Simulation summary

Task: estimate the HSE06 result for CsVF4 in #13.
Answer: calculated energy gap 3.63 eV

Task: estimate the HSE06 result for CaWO4 in I41/a.
Answer: calculated energy gap 5.71 eV

Q: What does r2SCAN give for Sc4In2CN in P-3m1?
A: The calculated energy gap is 0.00 eV.

Q: What does r2SCAN give for TmZn5 in P63/mmc (remark: 4f levels left out)?
A: The calculated energy gap is 0.00 eV.

Q: What does HSE06 give for CaCu2GaF8 in #12?
A: The calculated energy gap is 0.16 eV.

Task: estimate the HSE06 result for Rb4CuGe2O7 in #2.
Answer: calculated energy gap 3.92 eV

Q: What does r2SCAN give for Sc8Cu2In in #12?
A: The calculated energy gap is 0.00 eV.

Q: What does HSE06 give for TaNbIr2Ge2 in Pm?
A: The calculated energy gap is 1.39 eV.

Q: What does HSE06 give for Ba2AgGaN in #11?
A: The calculated energy gap is 0.00 eV.

Measurements on Bi2MoO6 (orthorhombic, Pca21) find a band gap of 2.74 eV (powder, UV-vis diffuse reflectance).
Q: What does HSE06 give for Bi2MoO6 in I-42m?
A: The calculated energy gap is 3.90 eV.

Task: estimate the HSE06 result for NbV2Se6 in #12.
Answer: calculated energy gap 0.00 eV

Task: estimate the r2SCAN result for CaLa2Au2 in #127.
Answer: calculated energy gap 0.00 eV

Task: estimate the HSE06 result for Rb3TlNp2Te6 in #12.
Answer: calculated energy gap 0.00 eV

Task: estimate the r2SCAN+rVV10 result for K2Ag2BaCl6 in C2/m.
Answer: calculated energy gap 3.44 eV

Task: estimate the r2SCAN result for MgTiPtZn in #216.
Answer: calculated energy gap 0.00 eV

Q: What does HSE06 give for C26H22N4O4 in #2?
A: The calculated energy gap is 2.90 eV.